Computed values

## Pt2ZnGe2 (space group P-3m1, #164), at p = 4 GPa
HSE06 results
D(E) averaged from about 0.2 eV below to about 0.2 eV above EF: 0.231 states/eV per atom

## CuAlS2 (space group P6_3/mmc, #194)
HSE06 results
calculated Eg: 2.5 eV
experimental value: CuAlS2 (chalcopyrite, I-42d): band gap = 3.5 eV (direct)

## MgLaNi2Sb2 (space group P-3m1, #164), at the lattice parameters of MgLaNi2As2
r²SCAN results
D(E) averaged from about 0.2 eV below to about 0.2 eV above EF: 0.456 states/eV per atom

## In3AlP2Sb2 (space group P3m1, #156), biaxially strained by +1% in the (10-10) plane
r²SCAN results
average volume per atom: 29 Å3/atom

## δ-Gd6UO12
HISS results
net magnetization: 2.2 Bohr magnetons per atom

## Pt2ZnSi2 (space group C2/m, #12)
HSE06 results
average volume per atom: 16 Å3/atom

## C5H9Cl4Hg2NO2 (space group P1, #1)
SevenNet-0+D3(BJ) (machine-learned potential) results
average volume per atom: 14 Å3/atom
experimental value: volume = 13.73 Å³/atom (293 K, diffraction)

## BaAl2Ga2O7 (space group P63/m), at 1.5 GPa
PBEsol results
directional harmonic mean hole mass ⟨1/mh*⟩⁻¹: 2.205 m_e

## KYIn2Cl6 (space group R3, #146), R3-ordered, unlike-pair fraction 100%
r²SCAN results
average volume per atom: 33 Å3/atom

## BaMg2LaFe (space group P4/mmm, #123)
SevenNet-l3i5 (machine-learned potential) results
remark: without LO-TO splitting
highest Γ-point phonon frequency: 249 cm^-1

## Ni2Cu (space group P-3m1), +1.5% biaxial strain in the (0001) plane, other dimensions held
LDA (VWN) results
net magnetization: 0.3 Bohr magnetons per atom

## SiCl2F3I (space group Cmce, #64), at p = 0.5 GPa
LDA results
calculated Eg: 2.0 eV

## CsKTi2O12I2 (space group C2, #5)
GW (G0W0@PBE) results
calculated lowest direct bandgap: 4.364 eV

## GeSc2Te4 (space group I-4)
PBEsol results
electron effective mass: 0.74 m_e

## SrAl2ZrO6 (space group P4/mmm, #123)
PBEsol results
average volume per atom: 10 Å3/atom

## Pb2FeAsO6 (space group Fm-3m, #225)
r²SCAN results
remark: not the ground state
heat of formation: -1.4 eV atom⁻¹